Task: estimate the r2SCAN meta-GGA result for Fe5Co [Cmmm].
Answer: density of states within about 0.2 eV of the Fermi level 0.508 states/eV per atom, spin polarisation near the Fermi level -53.31 % and largest spin moment on one atom 2.821 μB

Task: estimate the optB86b-vdW result for tetragonal BeAg₂SnTe₄ [I4̄, #82].
Answer: volume 30.2 Å³/atom

Task: estimate the PET-MAD-S 1.6 (machine-learned potential) result for monoclinic magnesium lead tin telluride Mg$_{2}$PbSnTe$_{4}$ [P2/m] (remark: without LO-TO splitting).
Answer: highest zone-center phonon frequency 193 cm-1

Q: What does HSE06 hybrid DFT give for Nb4Se3S [P-6m2] (remark: without LO-TO splitting)?
A: The highest zone-center phonon frequency is 381 cm-1.

Task: estimate the B3PW91 result for Ba₂LaO₆Ru [#2] (at 4 GPa) (remark: not the ground state).
Answer: largest spin moment on one atom 2.135 μB
Experimentally, Ba2LaO6Ru (P-1) at ambient pressure has an ordered moment of 1.96 μB (powder, for Ru, neutron diffraction).

Task: estimate the r2SCAN meta-GGA result for Ca2SSe [R-3m] (-0.75% biaxial strain in the (0001) plane) (remark: without LO-TO splitting).
Answer: highest zone-center phonon frequency 271 cm-1

Q: What does PET-OMAD-S (machine-learned potential) give for L12 AlCu$_{3}$ (remark: without LO-TO splitting)?
A: The highest zone-center phonon frequency is 289 cm-1.

Q: What does r2SCAN meta-GGA give for orthorhombic sodium indium gallium hydride Na$_{2}$InGaH$_{4}$ [Amm2] (+2.4% uniaxial strain along [001])?
A: The energy relative to the unstrained cell is 1.099 meV/atom and the uniaxial stress, positive in tension is 0.904 GPa.

Task: estimate the r2SCAN+rVV10 result for PdTeSe [P21/c] (-0.8% uniaxial strain along [010]) (remark: without LO-TO splitting).
Answer: highest zone-center phonon frequency 232 cm-1

Q: What does DFT (PBEsol) give for tetragonal Zn$_{5}$S$_{3}$Se$_{2}$ [I-4m2]?
A: The calculated band gap is 1.62 eV.

Q: What does r2SCAN meta-GGA give for rhombohedral Cd$_{2}$Pb$_{2}$SSe$_{3}$ [R3m]?
A: The formation energy is -0.67 eV/atom.

Task: estimate the vdW-DF2 result for trigonal SnLuSbO$_{6}$ [P312].
Answer: elastic constant C33 158.1 GPa, elastic constant C44 82.31 GPa, Poisson's ratio (Hill average) 0.272, longitudinal speed of sound in a polycrystal 5.779 km/s, transverse speed of sound in a polycrystal 3.233 km/s and elastic Debye temperature 447.5 K